CuBr (P63mc): theory against experiment

Lattice constant c: calculated: PBEsol 6.499 Å | experiment: 6.66 Å (hexagonal, high-temperature phase above 384 C)
Lattice constant a: calculated: PBEsol 3.938 Å | experiment: 4.06 Å (hP4)
Volume: calculated: GFN1-xTB (tight binding) 24.53 Å³/atom; PBE 23.7 Å³/atom; PBEsol 21.83 Å³/atom; PET-OMAD-S (machine-learned potential) 21.8 Å³/atom; SevenNet-0 (machine-learned potential) 23.13 Å³/atom; MS2 22.66 Å³/atom | experiment: 23.77 Å³/atom (diffraction)